{"compound": "Cu₄Al₂InBS₈", "space_group": "No. 5", "system": "under biaxial strain of +1% in the (001) plane", "method": "HSE06", "calculated electronic band gap [eV]": 2.63}
{"compound": "8H-silicon carbide", "system": "under biaxial strain of -0.8% in the (112̄0) plane", "method": "GFN1-xTB (tight binding)", "calculated electronic band gap [eV]": 2.10, "experimental value": "unstrained SiC (8-layer polytype, P63mc): band gap 2.8 eV (optical)"}
{"compound": "NaBa₂O₆At", "space_group": "No. 225", "system": "-3.6% [001] uniaxial strain", "method": "WC", "calculated electronic band gap [eV]": 1.38}
{"compound": "ZnY₂Pd₃", "space_group": "No. 123", "system": "in the MgY₂Pd₃ lattice", "method": "OFR2", "calculated electronic band gap [eV]": 0.00}
{"compound": "Mo₄Ru₅Ag", "space_group": "No. 12", "method": "HSE06", "calculated electronic band gap [eV]": 0.00}
{"compound": "chlorothiazide (C₇H₆ClN₃O₄S₂)", "space_group": "No. 1", "system": "under biaxial strain of +1% in the (001) plane", "method": "HSE06+D3", "calculated electronic band gap [eV]": 4.57}
{"compound": "AlInCl6", "space_group": "C2/c", "method": "Hartree-Fock", "calculated electronic band gap [eV]": 12.68}
{"compound": "PbSnO3", "space_group": "Fd-3m", "system": "at 2 GPa", "method": "HSE06", "calculated electronic band gap [eV]": 0.00, "experimental value": "PbSnO3 (Fd-3m) at ambient pressure: band gap 2.8 eV (powder, UV-vis diffuse reflectance)"}
{"compound": "BiSbS₄", "space_group": "No. 1", "method": "evGW@r2SCAN", "remark": "doubtful: the step to a band edge, which was taken from another method's bands, may not hold here", "calculated electronic band gap [eV]": 1.41}
{"compound": "silicon diselenide", "space_group": "No. 14", "system": "-3% [010] uniaxial strain", "method": "PBEsol", "calculated electronic band gap [eV]": 1.87, "experimental value": "unstrained SiSe2 (phase not stated): band gap 2.4 eV"}
{"compound": "Cu₃Co₂PtNi₂", "space_group": "No. 69", "method": "HSE06", "remark": "doubtful: it relaxed to a cell whose proportions differ from the given one's by over 8%", "calculated electronic band gap [eV]": 0.00}
{"compound": "BiPTe3", "space_group": "R3m", "method": "LDA", "calculated electronic band gap [eV]": 0.29}
{"compound": "chlorogermane", "space_group": "No. 36", "method": "LDA", "calculated electronic band gap [eV]": 4.40}
{"compound": "Au6PbBi", "space_group": "Pmm2", "method": "r²SCAN", "calculated electronic band gap [eV]": 0.00}
{"compound": "Y₂S₂Se", "space_group": "No. 12", "method": "HSE03", "calculated electronic band gap [eV]": 2.03}
{"compound": "CsNaMnH₆", "space_group": "No. 216", "method": "rSCAN", "calculated electronic band gap [eV]": 3.30}
{"compound": "K₂LaNb₅O₁₅", "space_group": "No. 127", "method": "BEEF-vdW", "calculated electronic band gap [eV]": 2.02}
{"compound": "Tl4MnSnF12", "space_group": "R-3m", "system": "at 8 GPa", "method": "r²SCAN", "calculated electronic band gap [eV]": 1.74}
{"compound": "BaRh₂O₆", "space_group": "No. 162", "method": "HSE06", "calculated electronic band gap [eV]": 0.00}
{"compound": "C₁₀H₁₆N₂O₈Pd", "space_group": "No. 1", "system": "pressurized to 1 GPa", "method": "r2SCANh", "calculated electronic band gap [eV]": 3.81}
{"compound": "HfNbO₄", "space_group": "No. 113", "method": "LDA+U", "calculated electronic band gap [eV]": 0.00}
{"compound": "carbon diselenide", "space_group": "No. 60", "system": "pressurized to 2 GPa", "method": "r2SCAN+rVV10", "calculated electronic band gap [eV]": 1.81}
{"compound": "K₂TeBrCl₅", "space_group": "No. 107", "system": "+2.4% [100] uniaxial strain", "method": "HSE06", "calculated electronic band gap [eV]": 3.11}
{"compound": "Sr₄Pb₃O₁₀", "space_group": "No. 139", "system": "in the Sr₄Sn₃O₁₀ lattice", "method": "HSE06", "calculated electronic band gap [eV]": 1.21}
{"compound": "RuPtCu₂Al₂", "space_group": "No. 42", "method": "BLYP", "calculated electronic band gap [eV]": 0.00}
{"compound": "tetrafluorobenzene", "space_group": "No. 14", "system": "pressurized to 2 GPa", "method": "PBEsol+D3(BJ)", "calculated electronic band gap [eV]": 3.61}
{"compound": "La₄MgIn₃", "space_group": "No. 166", "method": "rev-vdW-DF2", "calculated electronic band gap [eV]": 0.00}
{"compound": "Sn₃Mn₃Se₂Te₄", "space_group": "No. 156", "method": "PBEsol+DMFT", "calculated electronic band gap [eV]": 0.00}
{"compound": "InGa₅P₆", "space_group": "No. 25", "system": "[100]–[010] shear strain: +0.75%", "method": "HSE06@PBE", "calculated electronic band gap [eV]": 2.14}
{"compound": "BeHg₃TeS₃", "space_group": "No. 38", "method": "HSE06", "calculated electronic band gap [eV]": 0.87}
{"compound": "Sr2OTe", "space_group": "P4/nmm", "system": "at 4 GPa", "method": "B3LYP", "calculated electronic band gap [eV]": 3.18}
{"compound": "Ge₃Se₄", "space_group": "No. 12", "method": "r²SCAN", "calculated electronic band gap [eV]": 0.00}